DFT results

Calculations on MnMoV5Nb (Amm2, no. 38) with r2SCAN meta-GGA yield a mean atomic volume of 13.8 Å³/atom.

Calculations on Pb2SeTe(110) (P2/m, no. 10) (film 3.8 angstroms in thickness) with DFT (PBEsol) yield a calculated Eg of 0.33 eV. In experiments on bulk PbSe0.5Te0.5 (alloy, Fm-3m), the band gap is 0.3 eV (300 K, optical gap).

Calculations on MoNb2Ta3 (Cmmm, no. 65) with DFT (PBEsol) yield a density of electronic states g(E) within roughly 0.4 eV on either side of the Fermi level of 1.148 states/eV per atom and a mixing energy relative to Nb5Mo and Ta5Mo in the Cmmm structure of -17.66 meV atom⁻¹.

Calculations on phosphorus incorporated on the selenium sublattice (site 1 of 3) in Rb2Sb2SSe3 (P1, no. 1) (1 in every 12 substituted) with PET-OMat-S (machine-learned potential) yield a substitutional energy of 1.71 eV.